[r2SCAN+D3(BJ)] oxygen (I4/mmm): D(E) averaged from about 0.2 eV below to about 0.2 eV above E_F = 0.380 states/eV per atom, mean Fermi velocity ⟨v_F⟩ = 5.713 10⁵ m/s
[LDA] As1 Au1 Hf1 Si1 (P4/nmm): D(E) averaged from about 0.2 eV below to about 0.2 eV above E_F = 0.206 states/eV per atom
[EAM (force field)] L12 PdCu3 (Pm-3m), +1% uniaxial strain along [001]: mean atomic volume = 12.7 A^3/atom [measured: unstrained PdCu3 (Pm-3m): volume 12.56 Å³/atom (diffraction)]
[PBEsol] Al4 N5 Sc1 (Immm), -2.4% biaxial strain in the (001) plane: directionally averaged hole effective mass (harmonic mean) = 0.516 m0, median optical transition energy E_med = 8.331 eV, avg. in-plane stress (+ = tension) = -15.67 GPa
[Vashishta (force field)] 21H-silicon carbide, -1% biaxial strain in the (0001) plane: mean atomic volume = 10.2 A^3/atom [measured: unstrained SiC (R3m): volume 10.33 Å³/atom (diffraction)]
[WC] beta-uranium disilicide (P6/mmm), +1% biaxial strain in the (10-10) plane: magnetization M = 0.50 μ_B/atom
[HSE06] Mg4SSe2Te (C222), -1.6% uniaxial strain along [001]: calculated energy band gap = 3.18 eV
[rVV10] Ag1 Bi1 Sn1 (I4mm): lowest zone-center optical phonon frequency (negative if imaginary) = 22.58 cm⁻¹
[PBEsol] MoNiAg2Al6 (Amm2), -3% uniaxial strain along [100]: calculated energy band gap = 0.00 eV
[SevenNet-0 (machine-learned potential)] Al2 Cu1 Ni1 Rh1 (P3m1), at 3 GPa: mean atomic volume = 13.8 A^3/atom
[r2SCAN] Fe1 Zn6 (Fm-3m), spins alternating (111) planes: mass per unit volume = 7.312 g/cm3, average nearest-neighbor distance ⟨d_NN⟩ = 2.616 Å
[PBEsol] Al1 Mo1 (I4_1/amd): D(E) averaged from about 0.4 eV below to about 0.4 eV above E_F = 0.358 states/eV per atom, total energy with respect to the C2/m structure = -55.03 meV/atom